DFT results

## PtO (P42/mmc)
r2SCAN meta-GGA results
ρ: 13.61 g cm⁻³
ΔE vs. competing phases: 106 meV/atom
cohesive energy (E_coh): 4.66 eV per atom
DOS(EF): 0.12 per eV per atom
expt.: density = 14.1 g/cm³

## Cd3As2 (Cmcm)
r²SCAN+rVV10 results
V/N: 25.0 Å3/atom
expt.: Cd3As2 (I41/acd): volume = 25.36 Å³/atom (100 K, diffraction)